[DFT (r2SCAN)] LaScAl2O6 (space group P-3m1): formation enthalpy = -3.36 eV/atom
[SCAN] ordered HfGe0.75Sn0.25 (space group R3m) (remark: doubtful: it includes the strain energy of another functional's geometry): formation enthalpy = -0.45 eV/atom
[DFT (r2SCAN)] ordered Hf0.5Ti0.5O2 (space group P2_1) (remark: doubtful: it includes the strain energy of another functional's geometry): formation enthalpy = -3.58 eV/atom [experimental value: HfTiO4 (orthorhombic alpha-PbO2 type, disordered, Pbcn): formation enthalpy = -2034 kJ/mol (powder, 298 K, oxide-melt solution calorimetry with tabulated oxide enthalpies)]
[PBEsol+D3(BJ)] BiBrHg2 (space group R-3m) (remark: doubtful: it includes the strain energy of another functional's geometry): formation enthalpy = -0.10 eV/atom
[DFT (r2SCAN)] Mg6SSeTe4 (space group C222): formation enthalpy = -1.20 eV/atom
[DFT (PBE)] LiZnAlF6 (space group P312): formation enthalpy = -2.96 eV/atom
[MACE-MPA-0 (machine-learned potential)] AlCuIr (space group P3m1): formation enthalpy = -0.23 eV/atom
[SevenNet-0 (machine-learned potential)] beta-NiZn (space group Pm-3m): formation enthalpy = -0.24 eV/atom
[rVV10] Cd3Se2SnTe2 (space group Pm): formation enthalpy = -0.37 eV/atom
[r²SCAN+rVV10] InN2Y (space group R-3m) (remark: doubtful: it includes the strain energy of another functional's geometry): formation enthalpy = -1.08 eV/atom
[DFT (PBEsol)] ordered Sn0.5Si1.5GeC (space group Pmm2): formation enthalpy = 0.37 eV/atom
[r²SCAN+rVV10] silver thiogallate (AgGaS2) (space group P-6m2) (remark: doubtful: it includes the strain energy of another functional's geometry): formation enthalpy = -0.20 eV/atom [experimental value: AgGaS2 (I-42d): formation enthalpy = -302.8 kJ/mol (298 K, EMF)]
[SCAN] As2In5N3 (space group I-4m2): formation enthalpy = 0.01 eV/atom
[r²SCAN+rVV10] CCd2PY (space group P4mm) (remark: doubtful: it includes the strain energy of another functional's geometry): formation enthalpy = -0.10 eV/atom
[PBE+U] Sm2MnSbO7 (space group Imma): formation enthalpy = -2.91 eV/atom
[DFT (r2SCAN)] TiWCoAl (space group Pmmm) (remark: doubtful: it includes the strain energy of another functional's geometry): formation enthalpy = -0.08 eV/atom
[WC] As2BiO10Sb (space group P-1): formation enthalpy = -0.96 eV/atom
[PW91] In2GaAlSe6 (space group P-6m2) (remark: doubtful: it includes the strain energy of another functional's geometry): formation enthalpy = -0.48 eV/atom
[LAK] CsBa2PI2 (space group P-6m2): formation enthalpy = -1.68 eV/atom
[PW91] ordered Sn0.5Ge0.5 (space group P6_3/mmc) (remark: doubtful: it includes the strain energy of another functional's geometry): formation enthalpy = 0.22 eV/atom
[PET-OMAD-S (machine-learned potential)] rocksalt yttrium monoselenide: formation enthalpy = -1.86 eV/atom
[SevenNet-l3i5 (machine-learned potential)] Nd3Tl (space group Pm-3m): formation enthalpy = -0.22 eV/atom
[MACE-MPA-0 (machine-learned potential)] BiKO6Zr2 (space group Pmm2): formation enthalpy = -2.72 eV/atom
[PW91] AgGe2O6Tl (space group R-3) (remark: doubtful: it includes the strain energy of another functional's geometry): formation enthalpy = -1.07 eV/atom
[PET-OMAD-S (machine-learned potential)] CHf3N3Ti (space group P4mm): formation enthalpy = -1.72 eV/atom
[DFT (PBEsol)] AuCl3Li2 (space group P-3m1): formation enthalpy = -1.13 eV/atom
[PET-MAD-S 1.6 (machine-learned potential)] Ge2Pb (space group P-6m2): formation enthalpy = 0.21 eV/atom
[PBE+rVV10L] ordered Y3Sc0.5In0.5N4 (space group P2/m) (remark: doubtful: it includes the strain energy of another functional's geometry): formation enthalpy = -1.57 eV/atom
[DFT (LDA)] ordered BaZr0.5Ti0.5O3 (space group Amm2) (remark: doubtful: it includes the strain energy of another functional's geometry): formation enthalpy = -3.55 eV/atom
[DFT (PBEsol)] ordered Ba0.5Sr0.5ZrO3 (space group P-6m2): formation enthalpy = -2.99 eV/atom
[DFT (r2SCAN)] As2Ga2Mg (space group R-3m): formation enthalpy = -0.43 eV/atom
[DFT (r2SCAN)] ZrCo3B2 (space group P6/mmm) (remark: doubtful: it includes the strain energy of another functional's geometry): formation enthalpy = -0.50 eV/atom